First-principles data

compound  space group  method  remark  result  measured
huntite-type GdFe3(BO3)4  -  revPBE  -  elastic stiffness c33 178 GPa; elastic stiffness c44 37.8 GPa; elastic stiffness c66 58.3 GPa  -
rock-salt LaN  Fm-3m, no. 225  RPBE  -  cell parameter a 5.348 Å  a = 5.295 Å (NaCl type)
BaGa2Ge2O8  P21/c, no. 14  r²SCAN0  -  static dielectric constant 6.8  static permittivity = 7 (P21/a, ceramic, at ~13 GHz, 98% dense)
La2MgTiO6  P21/c, no. 14  HSEsol  -  electronic contribution to the dielectric constant 4.51  -
MnWO4  P2/c, no. 13  r²SCAN  in its own antiferromagnetic order  magnetization M 0.00 μ_B/atom  -
wurtzite ZnS  -  r²SCAN-L  -  mean atomic volume 19.7 Å^3/atom  volume = 19.81 Å³/atom (diffraction)
1T-ZrS2  -  r²SCAN+D3  -  electronic contribution to the dielectric constant 8.13  electronic permittivity = 9.23 (in the basal plane, infrared reflectivity)
AlTi4N3  P63/mmc, no. 194  MS2  -  cell parameter a 2.976 Å; lattice parameter c 23.344 Å  a = 2.98, c = 23.37 Å (MAX phase)
RuGa2  Fddd, no. 70  HSEsol  -  enthalpy of formation -0.58 eV atom⁻¹  formation enthalpy = -123 kJ/mol (give or take 0.017, by direct synthesis calorimetry)
cotunnite (PbCl2)  Pnma, no. 62  r²SCAN0  -  mean atomic volume 26.7 Å^3/atom  volume = 25.91 Å³/atom (diffraction)
half-Heusler TiCoSb  F-43m, no. 216  RPBE  -  K_0 132 GPa  -
TiBr2  P-3m1  r²SCAN+D3  -  cell parameter a 3.789 Å; lattice parameter c 6.271 Å  a = 3.63 Å
SrFe2As2  I4/mmm, no. 139  rev-vdW-DF2  -  spin contribution to the Fe magnetic moment 1.62 μ_B  ordered moment = 0.94 μB (for Fe)
FeGa3  P42/mnm, no. 136  optB86b-vdW  -  cell parameter a 6.226 Å; lattice parameter c 6.527 Å  a = 6.262, c = 6.556 Å
Cr2O3  R-3c  rVV10  -  orientation-averaged shear modulus G 98.7 GPa; isotropic modulus of elasticity E 256 GPa; Poisson coefficient ν in the isotropic approximation 0.297; elastic stiffness c11 314 GPa; elastic stiffness c12 135 GPa; elastic stiffness c13 171 GPa  shear modulus = 123.2 GPa (eskolaite, single crystal, 298 K, isotropic average), Young's modulus = 276 GPa (possibly elevated), Poisson's ratio = 0.276 (α-Al2O3 type (trigonal), single crystal, 293 K, Hill average, ultrasonic pulse), C11 = 374 GPa (eskolaite, 298 K), C12 = 148 GPa (eskolaite, 298 K), C13 = 175 GPa (single crystal)
Sr(OH)2  Pnma, no. 62  LAK  -  enthalpy of formation -2.00 eV atom⁻¹  formation enthalpy = -959 kJ/mol (298 K)